First-principles data

When KInTe<sub>2</sub> (I4/mcm, No. 140) is calculated with PET-OMAD-S (machine-learned potential), the Hill-averaged shear modulus G<sub>H</sub> is 10.70 GPa, the Young's modulus E in the Hill approximation is 26.77 GPa, the elastic stiffness coefficient c<sub>11</sub> is 29.70 GPa, the elastic stiffness coefficient c<sub>12</sub> is 10.89 GPa, the elastic stiffness coefficient c<sub>13</sub> is 8.43 GPa and the elastic stiffness coefficient c<sub>33</sub> is 49.43 GPa. We ran r²SCAN on Ti<sub>2</sub>CN (R3m, No. 160) and found that its formation energy per atom is -1.05 eV atom⁻¹. When MgHgS<sub>2</sub> (P-4m2, No. 115) is calculated with GGA-PBEsol (remark: doubtful), the average ε<sub>∞</sub> is 6.444, the mean phonon thermal conductivity κ<sub>ph</sub> at a temperature of 300 K is 2.820 W/(m·K), the κ<sub>L</sub> perpendicular to c at 300 K is 3.377 W/(m·K), the κ<sub>L</sub> along the c axis at 300 K is 1.707 W/(m·K), the isotropic average of the lattice thermal conductivity tensor at 300 K in the absence of isotopic disorder is 2.853 W/(m·K) and the mean long-wavelength refractive index is 2.538. Experimentally, unstrained TiNiSi (Pnma) has a volume of 13.19 Å³/atom (diffraction). We ran PET-OMat-S (machine-learned potential) on half-Heusler TiNiSi (uniaxial [001] strain of -1.2%) and found that its volume per atom is 14.4 Å3/atom. We ran LDA on CaCd (R-3m, No. 166) and found that its volume per atom is 25.3 Å3/atom. We ran LDA on Mg<sub>3</sub>BPb (Pm-3m, No. 221) and found that its volume per atom is 19.2 Å3/atom. When ZrTiSi<sub>4</sub> (F222, No. 22) is calculated with GGA-PBE, the calculated E<sub>g</sub> is 0.00 eV. When cubic boron arsenide (F-43m, No. 216) (biaxial ε<sub>∥</sub> = +3%, (001) plane) is calculated with r²SCAN, the electron effective mass is 0.30 m0. We ran GGA-PBE on LiGaSb (P6<sub>3</sub>/mmc, No. 194) and found that its density of electronic states g(E) within roughly 0.2 eV on either side of the Fermi level is 0.202 states/eV per atom. When Li2AuGa (F-43m) is calculated with GGA-PBEsol (remark: without LO-TO splitting), the highest optical phonon frequency at Γ is 401 cm-1. When rutile SnO2 (P42/mnm) (+0.75% biaxial strain in the (001) plane) is calculated with rigid-ion Morse (force field), the ΔE vs. the undeformed cell is 1.717 meV/atom and the average in-plane stress (tensile positive) is 3.007 GPa. We ran r²SCAN on TiTaRe<sub>2</sub> (P4mm, No. 99) (remark: without LO-TO splitting) and found that its highest optical phonon frequency at Γ is 309 cm-1. We ran PET-OMat-S (machine-learned potential) on aluminum thiophosphate (I-4, No. 82) and found that its lowest optical phonon frequency at Γ (imaginary shown as negative) is 90.95 cm-1, its mean phonon thermal conductivity κ<sub>ph</sub> at a temperature of 300 K is 7.430 W/(m·K), its κ<sub>L</sub> perpendicular to c at 300 K is 7.253 W/(m·K), its κ<sub>L</sub> along the c axis at 300 K is 7.782 W/(m·K) and its isotropic average of the lattice thermal conductivity tensor at 300 K in the absence of isotopic disorder is 7.487 W/(m·K). Experiment gives unstrained ZnS (P63mc) a volume of 19.81 Å³/atom (diffraction). When hexagonal zinc(II) sulfide (biaxial ε<sub>∥</sub> = -2%, (0001) plane) is calculated with PBEsol+D3, the volume per atom is 18.2 Å3/atom. When BeCdZnTe3 (P3m1) is calculated with LDA, the hole effective mass (harmonic mean over directions) is 0.247 m0. We ran GGA-PBEsol on TiNbMoRu (F-43m, No. 216) and found that its θ<sub>D</sub>^el is 438.5 K. When unstrained PbTiO3 (P4mm) is measured, the volume is 12.67 Å³/atom (158 K, diffraction). When tetragonal PbTiO3 (P4mm) (-1.6% biaxial strain in the (001) plane) is calculated with PET-MAD-S 1.6 (machine-learned potential), the volume per atom is 13.3 Å3/atom. Experiment gives YMg (Pm-3m) a shear modulus of 26.8 GPa (Voigt average from measured stiffnesses). When YMg (R-3m, No. 166) is calculated with GGA-PBEsol, the density of electronic states g(E) within roughly 0.4 eV on either side of the Fermi level is 1.054 states/eV per atom, the Hill-averaged shear modulus G<sub>H</sub> is 21.49 GPa, the Young's modulus E in the Hill approximation is 55.31 GPa, the elastic stiffness coefficient c<sub>11</sub> is 87.21 GPa, the elastic stiffness coefficient c<sub>12</sub> is 26.61 GPa and the elastic stiffness coefficient c<sub>13</sub> is 16.21 GPa. We ran PET-OMAD-S (machine-learned potential) on RhS2 (P42/mnm) (remark: without LO-TO splitting) and found that its highest optical phonon frequency at Γ is 448 cm-1. In experiments on Y (hcp, P63/mmc) at ambient pressure, the resistivity is 57 μΩ cm (293 K). We ran r²SCAN on hcp Y (P63/mmc) (at 3 GPa) and found that its bulk resistivity at room temperature is 63.8 μΩ-cm. When Na2HgO2 (I4/mmm) (at 2.5 GPa) is calculated with GGA-PBEsol (remark: without LO-TO splitting), the highest optical phonon frequency at Γ is 634 cm-1. We ran PET-OMat-S+D3(BJ) (machine-learned potential) on Al<sub>3</sub>PAs<sub>2</sub> (P3m1, No. 156) (biaxial ε<sub>∥</sub> = +1%, (10-10) plane) and found that its volume per atom is 22.2 Å3/atom. When wurtzite cadmium selenide ((0001) biaxial strain, ε<sub>∥</sub> = -3%, ε<sub>⊥</sub> = 0) is calculated with PET-OMat-S (machine-learned potential), the ΔE vs. the undeformed cell is 18.63 meV/atom and the average in-plane stress (tensile positive) is -3.519 GPa. We ran GGA-PBEsol on A15 niobium stannide (Pm-3n, No. 223) and found that its density of electronic states g(E) within roughly 0.2 eV on either side of the Fermi level is 1.420 states/eV per atom. We ran r²SCAN on HfTiCN (P4/mmm, No. 123) and found that its formation energy per atom is -1.53 eV atom⁻¹. We ran LDA on BeZnS<sub>2</sub> (P6<sub>3</sub>mc, No. 186) (remark: doubtful: it includes the strain energy of another functional's geometry) and found that its formation energy per atom is -1.01 eV atom⁻¹. In experiments on ScSb (Fm-3m), the volume is 25.14 Å³/atom (diffraction). When rock-salt scandium antimonide (Fm-3m, No. 225) is calculated with GGA-PBEsol, the volume per atom is 24.4 Å3/atom. We ran PET-MAD-S 1.6 (machine-learned potential) on antifluorite magnesium silicide (uniaxial [111] strain of -0.8%) and found that its ΔE vs. the undeformed cell is 0.460 meV/atom and its uniaxial stress (tension positive) is -0.906 GPa. When Zr<sub>2</sub>RuC (P6<sub>3</sub>/mmc, No. 194) is calculated with GGA-PBEsol, the ρ is 8.077 g cm⁻³, the nearest-neighbor distance averaged over all atoms is 2.409 Å, the a is 3.213 Å, the unit cell dimension c is 13.59 Å and the mean bond length between the Zr site and its 3 nearest neighbours is 2.290 Å. Experiment gives unstrained Nb (Im-3m) a volume of 17.98 Å³/atom (diffraction). We ran r²SCAN on Nb (Im-3m) (-1% uniaxial strain along [110]) and found that its volume per atom is 18.0 Å3/atom. We ran PET-OMAD-S (machine-learned potential) on RuIr (P4/mmm, No. 123) and found that its bulk modulus K is 345 GPa. As measured, unstrained Al (Fm-3m) has a plasma energy of 14.8 eV, a plasma energy of 14.98 eV and a product of resistivity and mean free path of 7.6 10⁻¹⁶ Ω m² (single crystal, by Fuchs' model, residual resistivity against thickness). We ran GGA-PBEsol on aluminum ((111) biaxial strain, ε<sub>∥</sub> = +1.6%, ε<sub>⊥</sub> = 0) and found that its density of electronic states g(E) within roughly 0.2 eV on either side of the Fermi level is 0.399 states/eV per atom, its average electron speed at the Fermi level is 14.97 10⁵ m/s, its direction-averaged Drude plasma frequency is 12.51 eV, its intraband plasma energy for polarisation parallel to the basal plane is 12.57 eV, its intraband plasma frequency ω<sub>p</sub> (E ∥ c) is 12.38 eV and its direction-averaged ρλ is 4.966 10⁻¹⁶ Ω m².